Computed values

DFT (r2SCAN) gives Ti2MoAlC2 [P6_3mc] a density of electronic states g(E) within roughly 0.4 eV on either side of the Fermi level of 0.336 states/eV per atom.
MACE-MPA-0 (machine-learned potential) gives rock-salt PbSe [Fm-3m] a cell volume per atom of 30.2 A^3/atom. In experiments on PbSe (Fm-3m), the volume is 28.71 Å³/atom (diffraction).
DFT-PBEsol predicts that Sn5SiGe6 [P3m1] (-2% (11-20) biaxial strain) has a cell volume per atom of 26.6 A^3/atom.
revTPSS predicts that Sr2HfGeO6 [Fm-3m] has a calculated E_gap of 4.74 eV.
HSE06@PBE gives anti-PbCl2-type cesium sulfide a calculated E_gap of 3.32 eV.
DFT-PBEsol predicts that yttrium orthoaluminate [R-3c] (under +1.12% shear between [0001] and [1-100]) has an E_strain of 0.471 meV per atom and a σ_shear of 1.311 GPa.
DFT (r2SCAN) gives Ti2MoPtSi4 [Pm] (+1% biaxial strain in the (001) plane) an a-axis length of 4.868 Å, a cell length b of 3.776 Å, a c lattice constant of 6.395 Å, a ρ of 7.061 g/cm3, an avg. NN distance rNN of 2.451 Å and a shortest bond length from Mo to its first coordination sphere of 2.521 Å.
HSE06@PBE predicts that tetragonal zirconia (uniaxial strain ∥ [001]: +2%) has a calculated direct gap Eg,dir of 6.246 eV. Experiment gives ZrO2 (tetragonal, P42/nmc) a smallest direct gap of 5.87 eV (film, nanostructure, 5 nm layers in Al2O3 nanolaminate, Al2O3 absorption subtracted, optical transmission and reflection).
DFT (LDA) predicts that CoNiGeSi [Pmn2_1] (uniaxial strain ∥ [010]: +2.4%) has a cell volume per atom of 12.0 A^3/atom.
DFT-PBE gives TiBiSc2O6 [R3] (on the lattice of TiBiFe2O6) a total magnetic moment per atom of 0.09 μ_B/atom.
revTPSS gives monoclinic tungsten trioxide [P2_1/c] (uniaxial strain ∥ [001]: +0.8%) (remark: doubtful: the cells may differ in a second way, such as a distortion that only some of them made, so their differences needn't come from the stated change) an effective mass of electrons of 0.37 m₀. When unstrained WO3 (P21/c) is measured, the electron mass is 0.9 m_e (298 K, approximate value).
DFT-PBEsol gives mercury telluride [P3_221] a frequency of the lowest Γ-point optical mode (negative values denote imaginary frequencies) of 26.19 1/cm.
mBJ gives AuNaTe4 [P2/c] a hole effective mass (harmonic mean over directions) of 0.668 m₀.
DFT-PBE predicts that a sheet of Mn2VSbTe5 (isotropic in-plane strain of +3%) has a density of electronic states g(E) within roughly 0.2 eV on either side of the Fermi level of 0.520 states/eV per atom, a spin polarization around the Fermi energy of 53.50 % and a highest spin moment of any atom of 4.035 Bohr magnetons.
PET-MAD-S 1.6 (machine-learned potential) gives In2Ga2As3Sb [Pm] (remark: without LO-TO splitting) a top zone-centre optical mode of 238 1/cm.
DFT-PBEsol predicts that HfCo6Ge6 [P6/mmm] (+2.4% (0001) biaxial strain) has an a-axis length of 5.099 Å, a c lattice constant of 7.587 Å, a ρ of 9.409 g/cm3, an avg. NN distance rNN of 2.418 Å, a shortest bond length from Hf to its first coordination sphere of 2.576 Å and a distance from hafnium to the furthest atom in its first coordination sphere of 3.174 Å.
DFT-PBEsol gives delafossite AgTaN2 [R-3m] ((11-20) in-plane biaxial strain of +1%, no out-of-plane cell relaxation) (remark: doubtful) an effective mass of electrons of 0.33 m₀.
MACE-MPA-0+D3(BJ) (machine-learned potential) predicts that LuScTa2Se8 [Cm] (+3% (010) biaxial strain) has a cell volume per atom of 26.4 A^3/atom.
DFT (LDA) predicts that Nb4P2O [P-6m2] (remark: doubtful: it includes the strain energy of another functional's geometry) has a heat of formation of -1.03 eV atom⁻¹.
MACE-MPA-0 (machine-learned potential) predicts that calcium metasilicate [Pm-3m] (same cell size and shape as PbSiO3) has an isotropic shear modulus μ (Hill approximation) of 84.31 GPa, a Hill Young's modulus EH of 198.3 GPa, an elastic stiffness coefficient c11 of 143.5 GPa, an elastic stiffness coefficient c12 of 81.24 GPa, an elastic stiffness coefficient c44 of 159.9 GPa and a Poisson's ratio from the Hill-averaged bulk and shear moduli of 0.176.
DFT (LDA) predicts that Co3NiSi4 [R3] (under 3 GPa) has a cell volume per atom of 10.3 A^3/atom.
DFT (LDA) gives NaTaSO2 [P4/mmm] (+1% biaxial strain in the (110) plane) (remark: doubtful) a hole effective mass (harmonic mean over directions) of 0.465 m₀.
PET-OMAD-S (machine-learned potential) gives InC [Fm-3m] (same cell size and shape as InN) a bulk elastic modulus of 196 GPa.
DFT (LDA) gives NaSbTe2 [P3m1] a calculated direct gap Eg,dir of 0.428 eV. Measurements on NaSbTe2 (alloy, Fm-3m) find a band gap of 0.47 eV.